Q: What does r2SCAN give for cubic NaBaScWO₆ (F4̄3m, no. 216)?
A: The calculated direct band gap is 2.761 eV.

Task: estimate the HSE06 result for Sc2S3 (Pbcn).
Answer: calculated direct band gap 2.473 eV
As measured, Sc2S3 (Fddd) has a band gap of 2.78 eV.

Q: What does HSE06 give for zinc-blende ZnSe (F-43m) (+1% uniaxial strain along [110])?
A: The calculated direct band gap is 2.391 eV.
Measurements on unstrained ZnSe (F-43m) find a band gap of 2.7 eV (bulk).

Q: What does r2SCAN give for triclinic ordered HgSn₀.₅Ge₀.₅As₁.₅P₀.₅ (P1, no. 1)?
A: The formation enthalpy is -0.02 eV per atom.

Q: What does EAM (force field) give for D022 tantalum trialuminide (biaxially strained by -1% in the (001) plane) (remark: without LO-TO splitting)?
A: The highest Γ-point phonon frequency is 288 cm^-1.

Q: What does PBEsol give for Na2NiO2 (P-3m1)?
A: The K0 is 40 GPa.

Task: estimate the rev-vdW-DF2 result for orthorhombic nickel trialuminide (Pmmm, no. 47).
Answer: mean density of states in a window of roughly ±0.2 eV centred on EF 0.419 states/eV per atom

Task: estimate the r2SCAN result for rhombohedral ordered Ga₀.₄Al₀.₆N (R3m, no. 160) (biaxially strained by -3.6% in the (0001) plane).
Answer: strain energy Es 47.77 meV atom⁻¹ and average in-plane stress (tensile positive) -20.51 GPa

Q: What does PBEsol give for Ti3Ir2Pt (P4/mmm) (-1.2% biaxial strain in the (001) plane)?
A: The lowest optical-branch frequency at the BZ center (negative for an imaginary mode) is 67.18 cm^-1.

Task: estimate the AM05 result for K2Li2TiSe4 (C222) (+1.5% shear strain between [100] and [001]).
Answer: strain energy Es 0.218 meV atom⁻¹ and shear stress 0.171 GPa

Task: estimate the MACE-MPA-0 (machine-learned potential) result for tetragonal CaAgMgSi₂ (I4̄m2, no. 119).
Answer: G_Hill 36.16 GPa, isotropic Young's modulus in the Voigt–Reuss–Hill (VRH) scheme 91.22 GPa, elastic stiffness constant C11 112.9 GPa, elastic stiffness constant C12 26.30 GPa, elastic stiffness constant C13 42.18 GPa and elastic stiffness constant C33 131.1 GPa

Task: estimate the r2SCAN result for orthorhombic ruthenium diboride (under biaxial strain of +1% in the (010) plane, other dimensions fixed).
Answer: electron-phonon coupling constant λ 0.414 and electronic mean free path at T = 300 K 8.011 nm
As measured, unstrained RuB2 (Pmmn) has an electron–phonon coupling constant of 0.45 (polycrystal, by McMillan's formula, McMillan formula).

Task: estimate the MACE-MPA-0 (machine-learned potential) result for chalcopyrite CdSnP2 (I-42d) (+3% shear strain between [110] and [001]).
Answer: lowest optical-branch frequency at the BZ center (negative for an imaginary mode) 52.12 cm^-1

Task: estimate the r2SCAN result for YCuSi (P4/nmm).
Answer: mean density of states in a window of roughly ±0.2 eV centred on EF 0.332 states/eV per atom, Drude ħω_p (rms average over x, y and z) 3.020 eV, ωp (basal plane) 3.403 eV, intraband plasma frequency ωp (E ∥ c) 2.048 eV, directionally averaged resistivity–mean free path product 25.72 10⁻¹⁶ Ω m² and basal-plane ρλ 22.17 10⁻¹⁶ Ω m²

Task: estimate the PBEsol result for tetragonal TiSi₄C₅ (I4̄, no. 82).
Answer: K0 208 GPa

Q: What does mBEEF give for tetragonal ordered Zn₀.₂Hg₀.₈S₀.₈Te₀.₂ (I4̄, no. 82)?
A: The volume per atom is 26.3 Å³/atom.

Q: What does PET-OMAD-S (machine-learned potential) give for orthorhombic GaAl₂NAs₂ (Imm2, no. 44) (remark: without LO-TO splitting)?
A: The highest Γ-point phonon frequency is 687 cm^-1.

Q: What does B3PW91 give for rhombohedral Ba₂SrSc₄O₉ (R3̄m, no. 166)?
A: The calculated Eg is 5.33 eV.

Task: estimate the r2SCAN result for orthorhombic TiCoZn (Cmcm, no. 63).
Answer: volume per atom 13.2 Å³/atom

Task: estimate the r2SCAN result for tetragonal Zn₄Hf₄Bi₃Sb (I4mm, no. 107).
Answer: mass density 10.86 g cm⁻³, average distance from each atom to its closest neighbor 2.854 angstrom, a 6.148 angstrom, cell parameter along the c axis 13.95 angstrom, avg. distance from Bi to its 9 NNs 3.069 angstrom and avg. distance from Sb to its 9 NNs 3.036 angstrom

Task: estimate the HSE06 result for rhombohedral BeZn₄S₃Te₂ (R3m, no. 160) (biaxially strained by -1% in the (101̄0) plane).
Answer: calculated Eg 1.38 eV

Task: estimate the LDA result for rhombohedral ordered Mg₀.₄Cd₀.₆Te (R3m, no. 160).
Answer: calculated Eg 0.97 eV
As measured, Mg0.4Cd0.6Te (alloy, F-43m) has a band gap of 2.35 eV (film, 5 K).

Q: What does HSE12s give for orthorhombic MgZr₃ (Fmmm, no. 69)?
A: The calculated Eg is 0.00 eV.

Q: What does HSE12s give for Ge4SSeTe2 (R3m)?
A: The calculated Eg is 0.49 eV.

Q: What does r²SCAN+D3(BJ) give for monoclinic PdNiTe₄ (P2/m, no. 10) (+2.25% shear deformation between [001] and [010])?
A: The average distance from each atom to its closest neighbor is 2.605 angstrom, the shortest Pd nearest-neighbour distance is 2.684 angstrom and the d_max from Pd to its first coordination shell is 2.706 angstrom.

Q: What does SevenNet-l3i5 (machine-learned potential) give for cubic ZrCo₄Cu (F4̄3m, no. 216)?
A: The formation enthalpy is -0.15 eV per atom.

Q: What does rVV10 give for Zr2S2SeTe (P3m1) (remark: without LO-TO splitting)?
A: The highest Γ-point phonon frequency is 304 cm^-1.

Task: estimate the PBEsol result for trigonal Ga₆NP₂As₃ (P3m1, no. 156).
Answer: volume per atom 19.9 Å³/atom

Task: estimate the LDA result for orthorhombic MoNbPd₄ (Pmmm, no. 47).
Answer: calculated Eg 0.00 eV

Task: estimate the optB86b-vdW result for hexagonal TaNiSi (P6̄2m, no. 189).
Answer: volume per atom 13.5 Å³/atom

Task: estimate the r²SCAN+SOC result for monoclinic ordered TiTa₀.₅Nb₀.₅Cu₄ (C2/m, no. 12).
Answer: mean density of states in a window of roughly ±0.4 eV centred on EF 0.423 states/eV per atom

Q: What does vdW-DF2 give for SrCaP (P2/m)?
A: The volume per atom is 39.4 Å³/atom.